Simulation summary

We ran PET-OMat-S (machine-learned potential) on monoclinic Al₃InAs₂Sb₂ (Cm) and found that its heat of formation is -0.23 eV atom⁻¹.

We ran WC on tetragonal Ag₂PtY (I4/mmm) (remark: doubtful: it includes the strain energy of another functional's geometry) and found that its heat of formation is -0.59 eV atom⁻¹.

When cubic Al₄Co₈ScZr₃ (Pm-3m) is calculated with HSE (remark: doubtful), the heat of formation is -0.48 eV atom⁻¹.

We ran r²SCAN on Ni4Cu4Zn (I4/mmm) and found that its heat of formation is -0.01 eV atom⁻¹.

We ran r²SCAN on monoclinic PuK₂Cl₆ (C2/m) (remark: doubtful: the run may have ended in a false, metastable or unconverged electronic or spin state) and found that its heat of formation is -2.19 eV atom⁻¹.

We ran LDA on monoclinic Sc₇Y₃ (C2/m) (remark: doubtful: it includes the strain energy of another functional's geometry) and found that its heat of formation is 0.09 eV atom⁻¹.

We ran r2SCAN+rVV10 on tetragonal GaAgMg₂Se₄ (I-42m) and found that its heat of formation is -0.98 eV atom⁻¹.

When orthorhombic CuAu₂Ca₂ (Immm) is calculated with HSE (remark: doubtful: it includes the strain energy of another functional's geometry), the heat of formation is -0.54 eV atom⁻¹.

When stillwellite-type strontium borophosphate is calculated with TM (remark: doubtful: it includes the strain energy of another functional's geometry), the heat of formation is -2.75 eV atom⁻¹.

When an ultrathin sheet of monoclinic Ta₂Te₃ (P2₁/m) (1 layer) is calculated with PET-OMat-S (machine-learned potential) (remark: doubtful: it includes the strain energy of another functional's geometry), the heat of formation is -0.30 eV atom⁻¹.

When monoclinic Ag₃NaTe₄O₁₄ (C2/m) is calculated with SevenNet-0 (machine-learned potential), the heat of formation is -0.86 eV atom⁻¹.

We ran N12 on monoclinic Ba₂ZnAsBi (P2₁/m) (remark: doubtful: it includes the strain energy of another functional's geometry) and found that its heat of formation is -0.69 eV atom⁻¹.

When MoNbSe4 (Pmma) is calculated with GGA-PBEsol (remark: doubtful: it includes the strain energy of another functional's geometry), the heat of formation is -0.75 eV atom⁻¹.

Measurements on Cu3Au (Pm-3m) find a formation enthalpy of -29 kJ/mol (320 K). When L12 Cu₃Au is calculated with LDA, the heat of formation is -0.02 eV atom⁻¹.

We ran r²SCAN on orthorhombic ZrGe₃ (Cmcm) and found that its heat of formation is -0.37 eV atom⁻¹.

We ran MACE-MPA-0 (machine-learned potential) on tetragonal Hg₄CdSe₂Te₃ (I-4m2) and found that its heat of formation is -0.25 eV atom⁻¹.

We ran GGA-PBEsol on tetragonal AlWTaTi (P4mm) and found that its heat of formation is -0.22 eV atom⁻¹.

We ran rVV10 on SnBiSbTe4 (P2/m) and found that its heat of formation is -0.21 eV atom⁻¹.

When monoclinic Ni₄Hf₄Si₅Ge₃ (Cm) is calculated with HSE, the heat of formation is -0.58 eV atom⁻¹.

When Cs2SeF4Cl2 (I4/m) is calculated with GGA-PBEsol, the heat of formation is -1.96 eV atom⁻¹.

When trigonal GaInCo₆Sc₄ (P-3m1) is calculated with r²SCAN (remark: doubtful: it relaxed to a cell whose proportions differ from the given one's by over 8%), the heat of formation is -0.36 eV atom⁻¹.

We ran r²SCAN on MgNi4Ag4 (I4/mmm) and found that its heat of formation is 0.14 eV atom⁻¹.

We ran HSE06+D3(BJ) on TaW2S4Se2 (Cm) (remark: doubtful: it includes the strain energy of another functional's geometry) and found that its heat of formation is -0.95 eV atom⁻¹.

When BaPdGe2 (R-3m) is calculated with HSE (remark: doubtful: it includes the strain energy of another functional's geometry), the heat of formation is -0.71 eV atom⁻¹.

When hexagonal HfSc₂B₆ (P6/mmm) is calculated with mBEEF (remark: doubtful: it includes the strain energy of another functional's geometry), the heat of formation is -0.91 eV atom⁻¹.

When orthorhombic InCu₂Sb (Pmc2₁) is calculated with vdW-DF-cx (remark: doubtful: it includes the strain energy of another functional's geometry), the heat of formation is 0.05 eV atom⁻¹.

We ran GGA-PBEsol on orthorhombic WIr₃O₈ (Immm) and found that its heat of formation is -1.16 eV atom⁻¹.

We ran HSE on tetragonal RuHf₂ (P4/mmm) (remark: doubtful: it includes the strain energy of another functional's geometry) and found that its heat of formation is -0.61 eV atom⁻¹.

We ran HSE on WMo2Ge4Si2 (Fmm2) (remark: doubtful: it includes the strain energy of another functional's geometry) and found that its heat of formation is -0.21 eV atom⁻¹.

We ran MACE-MPA-0 (machine-learned potential) on orthorhombic GaPd₂Sr₂ (Immm) and found that its heat of formation is -0.67 eV atom⁻¹.

We ran GGA-PBEsol on tetragonal Ag₄Sr₄TeS₃Br₄ (I4mm) and found that its heat of formation is -1.24 eV atom⁻¹.

We ran r2SCAN+rVV10 on orthorhombic Al₃Cu₂NiHfSc₂ (Amm2) and found that its heat of formation is -0.55 eV atom⁻¹.